{"compound": "Sn3PdY3", "space_group": "C2/m", "method": "r²SCAN", "volume per atom [A^3/atom]": 25.3}
{"compound": "Sc2TeO6", "space_group": "P321", "method": "r²SCAN", "volume per atom [A^3/atom]": 11.8}
{"compound": "Ba3Ti3O12B2", "space_group": "P-62m", "measured": "volume 13.03 Å³/atom (diffraction)", "method": "r²SCAN", "volume per atom [A^3/atom]": 12.8}
{"compound": "TiMgN2", "space_group": "R-3m", "method": "HSE06", "volume per atom [A^3/atom]": 9.7}